Benchmark for Li2S (Fm-3m)

Highest zone-center phonon (calculated without LO-TO splitting). Experiment gives 373 cm⁻¹ (powder, Raman spectroscopy). Calculations give 432.9 cm⁻¹ with PBEsol+D3(BJ), 407 cm⁻¹ with PBE+D3(BJ), 400.1 cm⁻¹ with DFT-LDA and 373.9 cm⁻¹ with PET-OMat-S (machine-learned potential).

Density. In the lab it is 1.66 g/cm³ and 1.63 g/cm³ (fluorite, X-ray). Calculations give 1.764 g/cm³ with DFT-LDA and 1.81 g/cm³ with HSE06+D3.

Volume. Measurements give 15.62 Å³/atom (diffraction). Calculations give 14.07 Å³/atom with HSE06+D3, 15.41 Å³/atom with PET-OMat-S (machine-learned potential), 14.39 Å³/atom with PBE+D3(BJ), 14.37 Å³/atom with DFT-LDA and 14.62 Å³/atom with PBEsol+D3(BJ).